DFT results

When spinel GeSi2N4 (at a pressure of 5 GPa) is calculated with PET-OMat-S (machine-learned potential), the κl,avg (300 K) is 84.93 W/(m·K) and the isotropic average of the lattice thermal conductivity tensor at 300 K in the absence of isotopic disorder is 93.89 W/(m·K).

We ran r²SCAN on cubic ordered Na2Se0.75S0.25 (Pm-3m) and found that its κl,avg (300 K) is 3.691 W/(m·K) and its isotropic average of the lattice thermal conductivity tensor at 300 K in the absence of isotopic disorder is 3.725 W/(m·K).

When orthorhombic In3AsSb2 (Pmm2) is calculated with PET-OMat-S+D3(BJ) (machine-learned potential), the κl,avg (300 K) is 6.496 W/(m·K) and the isotropic average of the lattice thermal conductivity tensor at 300 K in the absence of isotopic disorder is 6.514 W/(m·K).

When Y2O2S (P63/mmc) is calculated with PET-OMat-S+D3(BJ) (machine-learned potential), the κl,avg (300 K) is 13.81 W/(m·K), the phonon thermal conductivity κph in the plane normal to c at 300 K is 15.74 W/(m·K), the κph ∥ c at 300 K is 9.969 W/(m·K) and the isotropic average of the lattice thermal conductivity tensor at 300 K in the absence of isotopic disorder is 13.87 W/(m·K).

We ran r²SCAN on orthorhombic ordered Sc0.25Ga0.25Al0.5N (Cmmm) ((100) plane strained biaxially by +2%) (remark: doubtful: two programs disagree under PBEsol) and found that its κl,avg (300 K) is 8.168 W/(m·K) and its isotropic average of the lattice thermal conductivity tensor at 300 K in the absence of isotopic disorder is 8.187 W/(m·K).

When cubic ordered MgS0.25Se0.75 (Pm-3m) (uniaxial strain ε = +0.8% along [110]) is calculated with GGA-PBEsol (remark: doubtful: the k-mesh, or the interpolation on it, may be too coarse), the κl,avg (300 K) is 7.738 W/(m·K) and the isotropic average of the lattice thermal conductivity tensor at 300 K in the absence of isotopic disorder is 7.866 W/(m·K).

We ran r²SCAN on InGa2PBi2 (I-4m2) (remark: doubtful; metallic, and in good metals electrons carry most of the heat; the lattice part leaves out scattering by electrons, so may be too high) and found that its κl,avg (300 K) is 3.177 W/(m·K), its κph ∥ c at 300 K is 2.404 W/(m·K) and its isotropic average of the lattice thermal conductivity tensor at 300 K in the absence of isotopic disorder is 3.184 W/(m·K).

We ran PET-MAD-S 1.6 (machine-learned potential) on orthorhombic MgB2C2 (Pnnm) (at a pressure of 20 GPa) and found that its κl,avg (300 K) is 69.89 W/(m·K) and its isotropic average of the lattice thermal conductivity tensor at 300 K in the absence of isotopic disorder is 80.07 W/(m·K).

We ran PET-OMAD-S (machine-learned potential) on trigonal Cd2MgS3 (P-3m1) ((0001) plane strained biaxially by -1.5%) and found that its κl,avg (300 K) is 2.161 W/(m·K), its phonon thermal conductivity κph in the plane normal to c at 300 K is 2.229 W/(m·K), its κph ∥ c at 300 K is 2.025 W/(m·K) and its isotropic average of the lattice thermal conductivity tensor at 300 K in the absence of isotopic disorder is 2.171 W/(m·K).

When wurtzite zinc(II) oxide is calculated with GGA-PBEsol, the κl,avg (300 K) is 47.97 W/(m·K), the phonon thermal conductivity κph in the plane normal to c at 300 K is 46.34 W/(m·K), the κph ∥ c at 300 K is 51.23 W/(m·K) and the isotropic average of the lattice thermal conductivity tensor at 300 K in the absence of isotopic disorder is 53.07 W/(m·K). Measurements on it find a thermal conductivity of 0.6 W/(cm K), or 60 W/(m K), a thermal conductivity of 60 W/(m K) (wurtzite, in the basal plane) and a thermal conductivity of 54 W/(m K) (single crystal, along c, 300 K).

We ran r²SCAN on cubic barium aluminum tantalate (Fm-3m) and found that its κl,avg (300 K) is 8.724 W/(m·K) and its isotropic average of the lattice thermal conductivity tensor at 300 K in the absence of isotopic disorder is 8.762 W/(m·K).

When tetragonal lithium gallium sulfide (P-4m2) is calculated with r²SCAN, the κl,avg (300 K) is 28.50 W/(m·K), the phonon thermal conductivity κph in the plane normal to c at 300 K is 36.43 W/(m·K), the κph ∥ c at 300 K is 12.63 W/(m·K) and the isotropic average of the lattice thermal conductivity tensor at 300 K in the absence of isotopic disorder is 29.78 W/(m·K). In experiments on LiGaS2 (Pna21), the thermal conductivity is 9.11 W/(m K) (along b, at 296.7 K, by the laser flash method, on a single crystal) and the thermal conductivity is 10.06 W/(m K) (along c, 296.6 K, laser flash).

We ran PET-OMAD-S (machine-learned potential) on rhombohedral ordered In0.5Ga0.5AlO3 (R-3) (uniaxial strain ε = +0.5% along [0001]) and found that its κl,avg (300 K) is 8.489 W/(m·K), its phonon thermal conductivity κph in the plane normal to c at 300 K is 9.276 W/(m·K), its κph ∥ c at 300 K is 6.914 W/(m·K) and its isotropic average of the lattice thermal conductivity tensor at 300 K in the absence of isotopic disorder is 8.511 W/(m·K).

We ran PET-OMat-S+D3(BJ) (machine-learned potential) on tetragonal AlGa2As3 (I-4m2) (at a pressure of 1.5 GPa) and found that its κl,avg (300 K) is 30.20 W/(m·K), its phonon thermal conductivity κph in the plane normal to c at 300 K is 32.67 W/(m·K), its κph ∥ c at 300 K is 25.27 W/(m·K) and its isotropic average of the lattice thermal conductivity tensor at 300 K in the absence of isotopic disorder is 30.65 W/(m·K).

When trigonal AlGaInN3 (P3m1) ((11-20) plane strained biaxially by -2%) is calculated with PET-OMat-S (machine-learned potential), the κl,avg (300 K) is 64.83 W/(m·K), the phonon thermal conductivity κph in the plane normal to c at 300 K is 76.51 W/(m·K), the κph ∥ c at 300 K is 41.45 W/(m·K) and the isotropic average of the lattice thermal conductivity tensor at 300 K in the absence of isotopic disorder is 66.60 W/(m·K).

We ran GGA-PBEsol on zinc-blende mercuric selenide (F-43m) and found that its κl,avg (300 K) is 1.492 W/(m·K) and its isotropic average of the lattice thermal conductivity tensor at 300 K in the absence of isotopic disorder is 1.496 W/(m·K). Measurements on it find a thermal conductivity of 1 W/(m K) (300 K).

We ran PET-MAD-S 1.6 (machine-learned potential) on BaTe (Pm-3m) (at 3 GPa) and found that its κl,avg (300 K) is 3.128 W/(m·K) and its isotropic average of the lattice thermal conductivity tensor at 300 K in the absence of isotopic disorder is 3.161 W/(m·K).

When cubic indium monobismuthide (F-43m) is calculated with r²SCAN, the κl,avg (300 K) is 8.396 W/(m·K) and the isotropic average of the lattice thermal conductivity tensor at 300 K in the absence of isotopic disorder is 8.401 W/(m·K). In the lab, InBi (P4/nmm) shows a thermal conductivity of 0.011 W/(cm K).

When trigonal elemental selenium ((10-10) plane strained biaxially by -1%) is calculated with PET-OMat-S+D3(BJ) (machine-learned potential), the κl,avg (300 K) is 2.782 W/(m·K), the phonon thermal conductivity κph in the plane normal to c at 300 K is 1.806 W/(m·K), the κph ∥ c at 300 K is 4.733 W/(m·K) and the isotropic average of the lattice thermal conductivity tensor at 300 K in the absence of isotopic disorder is 2.830 W/(m·K). In experiments on unstrained Se (A8, P3121), the thermal conductivity is 4.52 W/(m K) (along c). In experiments on unstrained Se (P3121), the thermal conductivity is 2 W/(m K) (298 K). In experiments on unstrained Se (gray (trigonal), P3121), the thermal conductivity is 1.37 W/(m K) (in the basal plane, 273 K).

We ran PET-MAD-S 1.6+D3(BJ) (machine-learned potential) on Cd3SeTe2 (I-4m2) and found that its κl,avg (300 K) is 3.632 W/(m·K), its phonon thermal conductivity κph in the plane normal to c at 300 K is 3.926 W/(m·K) and its isotropic average of the lattice thermal conductivity tensor at 300 K in the absence of isotopic disorder is 3.676 W/(m·K).

When BaSe (P63/mmc) is calculated with PET-OMat-S (machine-learned potential), the κl,avg (300 K) is 3.814 W/(m·K), the phonon thermal conductivity κph in the plane normal to c at 300 K is 3.588 W/(m·K), the κph ∥ c at 300 K is 4.265 W/(m·K) and the isotropic average of the lattice thermal conductivity tensor at 300 K in the absence of isotopic disorder is 3.881 W/(m·K).

When tetragonal ordered Mg0.5Zn0.5O (P4/nmm) is calculated with r²SCAN, the κl,avg (300 K) is 15.44 W/(m·K), the phonon thermal conductivity κph in the plane normal to c at 300 K is 17.44 W/(m·K), the κph ∥ c at 300 K is 11.45 W/(m·K) and the isotropic average of the lattice thermal conductivity tensor at 300 K in the absence of isotopic disorder is 15.73 W/(m·K).

When trigonal ordered MgSe0.5S0.5 (P3m1) (superlattice period 2 + 2) is calculated with GGA-PBEsol, the κl,avg (300 K) is 10.26 W/(m·K), the phonon thermal conductivity κph in the plane normal to c at 300 K is 12.42 W/(m·K), the κph ∥ c at 300 K is 5.940 W/(m·K) and the isotropic average of the lattice thermal conductivity tensor at 300 K in the absence of isotopic disorder is 10.71 W/(m·K).

When tetragonal ordered Ge0.75Si0.25 (P-4m2) (at a pressure of 6 GPa) is calculated with GGA-PBEsol (remark: doubtful), the κl,avg (300 K) is 40.30 W/(m·K), the phonon thermal conductivity κph in the plane normal to c at 300 K is 42.78 W/(m·K), the κph ∥ c at 300 K is 35.32 W/(m·K) and the isotropic average of the lattice thermal conductivity tensor at 300 K in the absence of isotopic disorder is 45.16 W/(m·K).